K₄₀Cu₇AsO₁₆Se₈ in Fmm2, #42; HSEsol; volume 26.4 Å³ per atom
Al₂Ge₂O₇ in C2/c, #15; DFT-r2SCAN; volume 11.2 Å³ per atom [measured: volume 11.39 Å³/atom (diffraction)]
tungsten trioxide (WO₃) in Pnma, #62; r²SCAN+rVV10; volume 12.2 Å³ per atom [measured: WO3 (P21/c): volume 13.22 Å³/atom (diffraction)]
CoNiB2 in P21/m; DFT-r2SCAN; volume 7.8 Å³ per atom
Ba₂MnO₃ in C2/c, #15; r²SCAN+U; volume 17.8 Å³ per atom [measured: Ba2MnO3 (Cc): volume 17.88 Å³/atom (diffraction)]
lead metastannate (PbSnO₃) in Ima2, #46; DFT-r2SCAN; volume 13.6 Å³ per atom [measured: PbSnO3 (Fd-3m): volume 15.39 Å³/atom (diffraction)]
BeCd₇Si₈As₁₂P₄ in P1, #1; B3LYP; volume 23.6 Å³ per atom
Ba₆Ga₂TeO₁₂ in Fmmm, #69; r²SCAN+rVV10; volume 15.6 Å³ per atom
Sr₂₃SiO₂₄ in Amm2, #38; DFT-r2SCAN; volume 17.2 Å³ per atom
titanium dioxide (TiO₂) in Pnma, #62; DFT-r2SCAN; volume 11.7 Å³ per atom [measured: TiO2 (P42/mnm): volume 10.38 Å³/atom (diffraction)]
K₃B₉C₁₉N₄ in R3m, #160; DFT-r2SCAN; volume 12.4 Å³ per atom
GdAg₈Hg₁₆Ga₇S₃₂ in P4̄2m, #111; DFT-r2SCAN; volume 24.1 Å³ per atom
Y₃NiTe₂ in C2/m, #12; DFT-r2SCAN; volume 27.2 Å³ per atom
cubic double perovskite SFMO; DFT-r2SCAN; volume 12.3 Å³ per atom [measured: Sr2FeMoO6 (I4/mmm): volume 12.28 Å³/atom (diffraction)]
B₄SbAs₃ in Pmn2₁, #31; DFT-HSE06; volume 14.6 Å³ per atom
CsSc6Mg6B18 in P-62m; r²SCAN+rVV10; volume 14.7 Å³ per atom
ordered WGe₁.₅Si₀.₅ in P4mm, #99; DFT-r2SCAN; volume 14.6 Å³ per atom
TlBa4InTa2O12 in P4/m; DFT-r2SCAN; volume 14.6 Å³ per atom
InAl₂N₃ in Cc, #9; DFT-r2SCAN; volume 11.9 Å³ per atom
Pb₃Se₂S in Pnma, #62; r²SCAN+rVV10; volume 28.0 Å³ per atom
Lu2Cr3O12 in Pbcn; DFT-r2SCAN; volume 17.8 Å³ per atom
BaCoGa₆ in P4/mmm, #123; DFT-r2SCAN; volume 19.4 Å³ per atom
Mn₁₁Co₃Au₆ in P4mm, #99; DFT-r2SCAN; volume 14.8 Å³ per atom
CaNiSb in P6̄m2, #187, non-spin-polarized; DFT-r2SCAN; volume 22.8 Å³ per atom
InTa₆Si₆N₁₅ in P6̄2m, #189; DFT-r2SCAN; volume 12.1 Å³ per atom
Mn₂C in I4/m, #87; DFT-r2SCAN; volume 11.8 Å³ per atom
MnGa3O6 in P-1; DFT-HSE06; volume 10.8 Å³ per atom
VAl₄ in P2₁/m, #11; DFT-r2SCAN; volume 14.8 Å³ per atom
tungsten sulfoselenide (WSeS) in P3̄m1, #164; HSE06+D3; volume 17.8 Å³ per atom
CaCo7Al16O32 in P-43m; r²SCAN+U; volume 9.7 Å³ per atom
Al₄Cr₁₀O₂₁ in R3, #146; DFT-HSE06; volume 9.3 Å³ per atom
Sr₂HgTe₂ in P4/nmm, #129; r²SCAN+rVV10; volume 34.9 Å³ per atom